Calculated properties

Task: estimate the HSE result for the rhombohedral NiF₃ (11-20) surface (space group R-3, rhombohedral) (film 4.8 angstroms in thickness).
Answer: ionization energy 10.78 eV

Task: estimate the GGA-PBEsol result for CsCO3 (space group R-3c).
Answer: Voigt–Reuss–Hill shear modulus 3.48 GPa, VRH Young's modulus 9.61 GPa, stiffness matrix element C11 22.03 GPa, stiffness matrix element C12 10.63 GPa, stiffness matrix element C13 11.37 GPa and stiffness matrix element C33 12.99 GPa

Q: What does optB88-vdW give for the Y_{In}[0] defect in tetragonal SrY₃In₄ (space group P4/mmm, tetragonal) (32-atom supercell, elemental reference states) (remark: doubtful: it includes the strain energy of another functional's geometry)?
A: The formation enthalpy is 1.23 eV.

Q: What does rev-vdW-DF2 give for Te substituting for As (6-fold site) in BaSrCdAs2 (space group Cmc21) (1 in 12)?
A: The computed largest energy gap near the Fermi level is 0.544 eV and the computed gap between the highest occupied and lowest unoccupied levels is 0.000 eV.

Q: What does PET-MAD-S 1.6 (machine-learned potential) give for trigonal SrSi₂ (space group P-3m1, trigonal)?
A: The V/N is 23.5 Å³/atom.
Measurements on SrSi2 (P4332) find a volume of 23.26 Å³/atom (diffraction).

Q: What does PET-OMat-S (machine-learned potential) give for tetragonal CrPt (space group P4/mmm, tetragonal)?
A: The V/N is 13.5 Å³/atom.

Task: estimate the MEAM (force field) result for trigonal FeCo₃ (space group P-3m1, trigonal).
Answer: V/N 11.2 Å³/atom

Task: estimate the r²SCAN result for orthorhombic TaVCo (space group Ima2, orthorhombic).
Answer: mean interatomic distance between vanadium and its 15 nearest neighbouring atoms 2.874 Å

Q: What does PBEsol+U give for a neutral Gd vacancy in GdRu3B2 (space group P6/mmm) (36-atom cell)?
A: The density of states N(E) averaged over approximately E_F ± 0.4 eV is 0.823 states/eV per atom, the spin polarisation near the Fermi level is 2.50 %, the net spin magnetic moment per cell is 33.94 μ_B and the largest atomic spin magnetic moment is 6.915 μ_B.

Task: estimate the GGA-PBEsol result for the Cu_{Mn} defect in a sheet of HMnCl₃ (1 out of 6) (remark: not the ground state).
Answer: work function Φ 5.87 eV

Q: What does r²SCAN give for hexagonal Ir₃Co (space group P-6m2, hexagonal)?
A: The density of states N(E) averaged over approximately E_F ± 0.2 eV is 0.872 states/eV per atom, the ⟨v_F⟩ is 4.784 10⁵ m/s, the spin polarisation near the Fermi level is 3.03 % and the largest atomic spin magnetic moment is 2.111 μ_B.

Task: estimate the GGA-PBEsol result for the Al_{Si} defect (4-fold site) in orthorhombic PuPt₂Si₂ (space group Cmme, orthorhombic) (1 out of 12) (remark: not the ground state; doubtful: the result may have an error that comes from the set-up or the analysis).
Answer: largest atomic spin magnetic moment 4.924 μ_B

Q: What does HSE give for the monoclinic Si (010) surface (space group P2₁/m, monoclinic) (3.8 Å film with H-terminated surfaces)?
A: The computed band gap is 3.74 eV.
Experiment gives bulk Si (diamond structure, Fd-3m) a band gap of 1.12 eV.

Q: What does Stillinger-Weber (force field) give for orthorhombic ordered HgSe₀.₄Te₀.₆ (space group Imm2, orthorhombic)?
A: The Voigt–Reuss–Hill shear modulus is 15.85 GPa, the VRH Young's modulus is 42.61 GPa, the max. Γ phonon freq. (computed cell) is 208.5 cm-1, the ν_VRH is 0.345, the polycrystalline longitudinal elastic wave velocity v_l is 2.860 km s⁻¹ and the polycrystalline transverse sound velocity is 1.393 km s⁻¹.

Task: estimate the HSE result for the Au_{Pd} defect in tetragonal Ti₂IrPdCu₂Al₂ (space group P-4m2, tetragonal) (1 out of 4) (remark: doubtful: it includes the strain energy of another functional's geometry).
Answer: ΔE_sub 0.71 eV

Q: What does LDA give for an atomically thin sheet of trigonal Sc₄C₂F₃ (space group P-3m1, trigonal) (2 monolayers)?
A: The work function Φ is 4.22 eV.

Q: What does r2SCAN+D3(BJ) give for the (11-20) surface of KInSbH (space group R3m) (6.8 Å film)?
A: The E_surf is 0.52 J/m2.

Task: estimate the r²SCAN result for the Sc_{Zr}[0] defect in hexagonal ScZrPd₄Ga₂ (space group P-6m2, hexagonal) (32-atom supercell, elemental reference states).
Answer: formation enthalpy -0.36 eV

Q: What does r²SCAN give for the rhombohedral Ru₂CoNi₂Al₃ (11-20) surface (space group R3m, rhombohedral) (film 8.2 angstroms in thickness)?
A: The average nearest-neighbour interatomic distance is 2.472 Å, the distance between the top and bottom atomic planes of the slab is 6.361 Å and the closest atom–atom distance is 2.421 Å.

Q: What does PET-OMat-S (machine-learned potential) give for the (001) surface of NiAu2Sn4 (space group C2/m) (5.8 Å film)?
A: The E_surf is 0.62 J/m2.

Q: What does GFN1-xTB (tight binding) give for orthorhombic Al₆P₂As₃Sb (space group Pmm2, orthorhombic)?
A: The V/N is 22.0 Å³/atom.

Q: What does PBEsol+D3(BJ) give for the Cd_{Li} defect in cubic Li₂O (space group Fm-3m, cubic) (x_Cd = 3.85%) (remark: doubtful: the cells may differ in a second way, such as a distortion that only some of them made, so their differences needn't come from the stated change)?
A: The computed largest energy gap near the Fermi level is 2.398 eV and the computed gap between the highest occupied and lowest unoccupied levels is 0.000 eV.
Experimentally, undoped Li2O (Fm-3m) has a band gap of 8.0 eV.

Task: estimate the r²SCAN result for orthorhombic LiB₆C (space group Amm2, orthorhombic).
Answer: B_0 204 GPa

Task: estimate the vdW-DF3-opt2 result for the tetragonal Zr₂AgAl₂ (100) surface (space group P4/mbm, tetragonal) (film 13.2 angstroms in thickness) (remark: doubtful: the k-mesh, or the interpolation on it, may be too coarse).
Answer: work function Φ 3.98 eV

Task: estimate the v2-sregTM result for a thin (100)-oriented layer of SrLa₄Pt₄ (approximately 10 Å thick, indexed in the ordered unit cell, with Sc on the outermost La sites).
Answer: work function Φ 3.33 eV

Task: estimate the LDA result for Mg2SeI2 (space group P-3m1).
Answer: Voigt–Reuss–Hill shear modulus 19.02 GPa, VRH Young's modulus 47.96 GPa, stiffness matrix element C11 76.60 GPa, stiffness matrix element C12 22.23 GPa, stiffness matrix element C13 15.43 GPa and stiffness matrix element C33 49.41 GPa

Task: estimate the GGA-PBEsol result for the cubic MgHfPtPd (110) surface (space group F-43m, cubic) (film 9.1 angstroms in thickness).
Answer: E_surf 1.55 J/m2

Task: estimate the GGA-PBEsol result for the rhombohedral Mn₃Fe₂Co₂ (10-11) surface (space group R-3m, rhombohedral) (film 10.5 angstroms in thickness) (remark: doubtful).
Answer: average nearest-neighbour interatomic distance 2.398 Å, distance between the top and bottom atomic planes of the slab 10.24 Å and closest atom–atom distance 2.367 Å

Q: What does HSE give for the orthorhombic HgSe (100) surface (space group Pmn2₁, orthorhombic) (film 3.9 angstroms in thickness)?
A: The average nearest-neighbour interatomic distance is 2.564 Å, the distance between the top and bottom atomic planes of the slab is 2.412 Å and the closest atom–atom distance is 2.564 Å.

Task: estimate the LDA result for orthorhombic In₂Al₃P₃As₂ (space group Imm2, orthorhombic).
Answer: CBM effective mass 0.11 m_e

Q: What does HSE give for monoclinic Ca₂Ta₂O₇ (space group C2/m, monoclinic)?
A: The V/N is 16.1 Å³/atom.
In the lab, Ca2Ta2O7 (Fd-3m) shows a volume of 12.67 Å³/atom (diffraction).

Q: What does GGA-PBEsol give for monoclinic SnGe₅Se₃TeS₂ (space group Cm, monoclinic)?
A: The mean interatomic distance between tellurium and its 6 nearest neighbouring atoms is 2.909 Å and the mean interatomic distance between sulfur and its 6 nearest neighbouring atoms is 2.794 Å.